Computed values

Hf5Ru4Co [P4/mmm], (101) surface, 9.4 Å film
functional: HISS
calculated electronic band gap: 0.00 eV

Cu3Ag2(110) slab [No. 129], t_film = 8.1 Å
functional: HSE06
calculated electronic band gap: 0.00 eV

Sn2RhLa6 [No. 189]
functional: r2SCAN+D3(BJ)-ATM+SOC
calculated electronic band gap: 0.00 eV

NiAl5 [P4/mmm], (110) surface, 3.9 Å film
functional: HISS
calculated electronic band gap: 0.00 eV

ZnMgSiO4 [No. 74]
functional: HSE06@PBE
calculated electronic band gap: 4.82 eV

SrCu2Se2 [P-3m1]
functional: PBEsol
calculated electronic band gap: 0.48 eV

CrWB(100) slab [No. 71], t_film = 4.6 Å
functional: HSE06
calculated electronic band gap: 0.00 eV

1T-NbSe2 [P-3m1]
functional: HSE12
calculated electronic band gap: 0.00 eV
expt.: NbSe2 (trigonal prismatic polymorph): band gap 0 eV (a metal, no gap)

CrRh2 [P-62m]
functional: HSE06
calculated electronic band gap: 0.00 eV

RaBiSbO6 [C2]
functional: HSE06
calculated electronic band gap: 3.09 eV

SnGeSe2Te2 [P1]
functional: HSEsol
calculated electronic band gap: 0.99 eV

ZnRbP(11-20) slab [No. 194], t_film = 10.1 Å
functional: PBEsol
calculated electronic band gap: 1.18 eV

CuAgHgSiSe2Te2 [Aem2]
functional: HSE06
calculated electronic band gap: 1.24 eV

MnYSiN(100) slab [No. 129], t_film = 5.4 Å
functional: r2SCAN
calculated electronic band gap: 0.00 eV

Al2CuAgSe4 [No. 121]
functional: PBEsol
calculated electronic band gap: 0.55 eV

monoclinic CoGeO3(001) slab, t_film = 7.4 Å
functional: PBEsol
calculated electronic band gap: 0.00 eV

Bi2PdY [No. 129]
functional: HSE06
calculated electronic band gap: 0.00 eV

BiMg2Sr4P3 [No. 8]
functional: HSE06
calculated electronic band gap: 1.24 eV

SnZr2Hf2S10 [No. 12]
functional: LDA
calculated electronic band gap: 0.48 eV

Pt2Ta(110) slab [No. 139], t_film = 4.8 Å
functional: r2SCAN+SOC
calculated electronic band gap: 0.00 eV

Ir2Si(110) slab [No. 225], t_film = 11.9 Å
functional: HSE06
calculated electronic band gap: 0.00 eV

HfGe(010) slab [No. 63], t_film = 10.0 Å
functional: r2SCAN
calculated electronic band gap: 0.00 eV
expt.: bulk HfGe (Pnma): band gap 0 eV (metallic, no gap)

Mo3S2Se4 [No. 8], 2D slab, 2L
functional: r2SCAN+D3(BJ)
calculated electronic band gap: 1.06 eV

Al6Ni5Pt(010) slab [No. 65], t_film = 6.2 Å
functional: HISS
calculated electronic band gap: 0.00 eV

NiPdLaSb2(100) slab [No. 129], t_film = 9.1 Å
functional: r2SCAN
calculated electronic band gap: 0.00 eV

TlKI2 [No. 12]
functional: M08-SO
calculated electronic band gap: 5.27 eV

SnPd2Sc2(100) slab [No. 127], t_film = 11.2 Å
functional: HSE06
calculated electronic band gap: 0.00 eV

Cu2CaSrAs2(11-20) slab [No. 164], t_film = 6.3 Å
functional: HSE06
calculated electronic band gap: 0.83 eV

Sn2ZnNi4Y [No. 166]
functional: HISS
calculated electronic band gap: 0.00 eV

GaMg2(10-10) slab [No. 155], t_film = 4.6 Å
functional: HSE12
calculated electronic band gap: 0.00 eV

Sn2S3Te [No. 26], 2D slab, 2L
functional: PBEsol+D3(BJ)
calculated electronic band gap: 0.00 eV

BaAgSF [P4/nmm], (100) surface, 16.8 Å film
functional: HISS
calculated electronic band gap: 2.78 eV